1. beta-cristobalite O2Si (I-42d), (110)-plane biaxial strain: +4.5%, cell clamped out of plane: HSE06 hybrid DFT average distance from each atom to its closest neighbor 1.614 Å, minimum first-shell distance around O 1.614 Å, maximum first-shell O–neighbour separation r_max 1.614 Å
2. AlFe (Imma), (001) biaxial strain, ε = +1%: DFT-LDA average DOS within approximately ±0.2 eV of the Fermi level 0.881 states/eV per atom, mean Fermi speed 2.743 10⁵ m/s, spin polarization around the Fermi energy -44.10 %, highest spin moment of any atom 1.813 μ_B [experimental value: unstrained AlFe (Pm-3m): ordered moment = 0 μB (for Fe)]
3. ordered In0.25Al0.75As (I-42m): r2SCAN meta-GGA calculated minimum direct energy gap 1.876 eV
4. LaNi3Si (P4mm): DFT (PBEsol) lowest zone-centre optic mode frequency (negative when imaginary) 93.47 cm⁻¹
5. As2AuCs4Li (C2/m): r2SCAN meta-GGA average volume per atom 37 Å3/atom
6. Ca3Cl3P (Pm), in the Cd3PCl3 lattice: WC calculated Eg 1.8 eV
7. Ba4C2CuNaO10 (I-42m), P = 6 GPa: DFT (PBEsol) average volume per atom 13 Å3/atom
8. CLa2RhZn (P4/mmm): DFT (PBEsol) formation energy per atom -0.3 eV/atom
9. Sn6TaV5 (Immm): PET-MAD-S 1.6 (machine-learned potential) formation energy per atom -0.1 eV/atom
10. Hf2InN (P63/mmc): optB88-vdW average DOS within approximately ±0.2 eV of the Fermi level 0.363 states/eV per atom
11. AlCo4GeIn2 (Pmmm), (001) biaxial strain, ε = +4.5%: DFT (PBEsol) average volume per atom 14 Å3/atom
12. Ge2LaNiSn (I4mm): r2SCAN meta-GGA density 7.444 g/cm3, average distance from each atom to its closest neighbor 2.592 Å, lattice constant a 4.561 Å, cell parameter along the c axis 9.900 Å, average of the 5 shortest interatomic distances from the Ni site 2.429 Å